Computed values

[VASP (PBEsol with hybrid band edges)] GeSi:Al (50% Si, N_Al = 10^17.9 cm⁻³, T_growth = 750 °C) (remark: an upper limit): common logarithm of the compensating charge per cubic centimetre = 12
[an estimate of the light of Eu²⁺ (r2SCAN+U ΔSCF and a learned potential's force constants for a structure that it relaxed and DFT didn't)] K2SiS3 (space group C2/m): estimated energy difference between the Eu(II) absorption and emission maxima = 0.54 eV, estimated Eu(II) PL linewidth at room temperature = 286 meV
[HSE06+D3] CuZn₂TeI₃ (space group Pmm2): computed Eg^dir = 1.90 eV, ρ_calc = 5.48 g/cc, ΔE vs. competing phases = 46 meV per atom
[r2SCAN meta-GGA] WB₂P₄ (space group P6₃mc): formation energy per atom = -0.43 eV per atom
[r2SCAN meta-GGA] BaRh₃Ge₂ (space group Imma): surface energy γ of the lowest-energy face in its most stable termination = 1.00 J m-2
[VASP (LDA)] {Y9Sr3}[Al6Mg2](Si5Al4Ga3)O48:Ce: lattice parameter a of the host crystal = 11.996 Å, emission photon energy = 2.420 eV, phonon broadening at room temperature = 224 meV
[r2SCAN meta-GGA] ThAs₃N (space group P2₁/m): formation energy per atom = -0.84 eV per atom
[GGA-PBEsol] −3%-strained (111)-oriented diamond with a mixed 2:1 fluorine/hydrogen termination (remark: counted from the hydrogen-terminated face): induced surface stress Δσs = -1.51 N/m
[r2SCAN meta-GGA] pyrochlore lutetium pyrogermanate (space group Fd3̄m): ρ_calc = 8.53 g/cc, ΔE vs. competing phases = -41 meV per atom, atomisation energy per atom = 6.14 eV per atom
[r2SCAN+rVV10] Ra2CuO2I (space group R-3m), (0001) surface: surface energy per unit area = 0.50 J m-2
[r2SCAN meta-GGA] K₁₀Cd₂O₇ (space group P1̄): formation energy per atom = -1.21 eV per atom
[r2SCAN+rVV10] NaBiTeO₆ (space group P312): computed band gap = 1.87 eV
[r2SCAN meta-GGA] CaHfZrPd₂ (space group I4mm): computed band gap = 0.00 eV
[r2SCAN meta-GGA] Hf₂Al (space group I4/mcm): computed band gap = 0.00 eV
[r2SCAN+rVV10] BaGa₂SiTe₆ (space group I222): ΔE vs. competing phases = 43 meV per atom
[GGA-PBE] KNi4H2Se2 (space group Cmmm): magnetic moment per atom = 0.00 μB/atom
[a hybrid's calculation of manganese's light (HSE06 ΔSCF on r2SCAN+U's structure, scaled to measurement)] BaCdZnF₆ (space group Cmc2₁), ion: Mn2+, site: Cd: emission energy Eem of Mn²⁺ = 2.24 eV
[r2SCAN meta-GGA] AcB₄O₆N (space group Pmn2₁): bulk modulus = 182 GPa
[r2SCAN meta-GGA] orthorhombic platinum silicide (space group Pnma): volume = 15.1 Å^3/atom; vs observed: volume = 14.79 Å³/atom (diffraction)
[GGA-PBE] RbPd₂P₂ (space group I4/mmm), (103) surface plane (remark: perhaps lowered by a distortion): surface energy per unit area = 0.38 J m-2
[r2SCAN meta-GGA] Sr₂MgNi₂ (space group P4/mbm), (001) surface plane: electron work function = 2.34 eV
[our DFT code (PBE) with saddles] Cu with 0.105% Zr, 120 nm grains and Σ5(310) boundaries: Ea of the host metal in the covered GB = 1.35 eV, solute concentration within the grains = 0.009 at%, segregation energy E_seg = -1.63 eV, log₁₀(τ/h) = 6.38
[HSE06 defect energies in mass action] 3C-SiC, doped with 10^19 cm⁻³ Ga, grown at 2200 °C with anion share 1 (remark: in holes, at the solubility limit): log10 of the doping limit per cubic centimeter = 18.75
[r2SCAN+rVV10] sodium hexachlorozirconate (space group R3̄): magnetic moment per atom = 0.00 μB/atom